| Crystal | Symmetry | Case | measured | Functional | Remark | Calculated band gap [eV] |
|---|---|---|---|---|---|---|
| CaAu2Al | R-3m | (11-20) surface, 4.5 Å film | - | HSE06 | - | 0.00 |
| Ge6TeS5 | Cm | - | - | PBE0 | doubtful | 1.00 |
| Al2Pt4YMg | R-3m | (11-20) surface plane, film thickness 4.3 Å | - | r2SCAN+D3(BJ)-ATM | - | 0.00 |
| LaIBr | P21/m | - | - | r2SCAN+D3(BJ) | - | 0.00 |
| Ga2Cs2As2O | C2/m | - | - | r2SCANh | - | 1.81 |
| Ga5Ru6Ta | Cmmm | - | - | PBEsol | - | 0.00 |
| InSbSe3 | Cmc21 | isolated sheet, layer count 2 | bulk InSbSe3 (α, orthorhombic): band gap = 1.1 eV | HISS | - | 1.00 |
| Cr2Mg2O7 | C2/m | (110) surface plane, film thickness 9.9 Å | - | LDA | - | 0.47 |
| Ba2LaRhO6 | Fm-3m | (110) surface, 9.0 Å film | - | HSE06 | - | 0.00 |
| Ga3NiRh2Zr3 | P-62m | - | - | PBEsol+DMFT | - | 0.00 |
| Al2CoRu2 | I4/mmm | (101) surface plane, film thickness 9.0 Å | - | HISS | - | 0.00 |
| Pb3Nb2O8 | R-3m | - | Pb3Nb2O8 (phase not stated): band gap = 2.72 eV | sX-LDA | - | 3.89 |
| MnLi2TeO6 | C2 | (100) surface plane, film thickness 4.7 Å | - | HISS | - | 3.64 |
| InPtSr | P213 | (001) surface plane, film thickness 3.5 Å | - | LDA | - | 0.00 |
| LaTlSeTe | R3m | (11-20) surface, 8.9 Å film | - | rSCAN | - | 1.92 |
| Zn3Sr | C2/m | (100) surface plane, film thickness 15.2 Å | - | r2SCAN | - | 0.00 |
| In8Se | I4/mmm | (110) surface plane, film thickness 16.0 Å | - | r2SCAN+SOC | - | 0.00 |
| TiIrGe | Pnma | (010) surface, 5.9 Å film | bulk TiIrGe (Pnma): band gap = 0 eV (a metal, no gap) | HSE06 | - | 0.00 |
| Hf2Se | P63/mmc | - | - | r2SCAN+SOC | - | 0.00 |
| PtVS4 | C2/m | isolated sheet, layer count 2 | - | r2SCAN+D3(BJ) | - | 0.00 |
| InAl2B3P3Sb3 | P31m | - | - | HSE06 | - | 1.23 |
| LaC8 | P6/mmm | - | - | r2SCAN+D3(BJ) | - | 0.00 |
| In2CuAgNi2 | P3m1 | (11-20) surface plane, film thickness 8.7 Å | - | BLYP | - | 0.00 |
| NiFe2Mn | R-3m | - | - | AM05 | doubtful | 0.00 |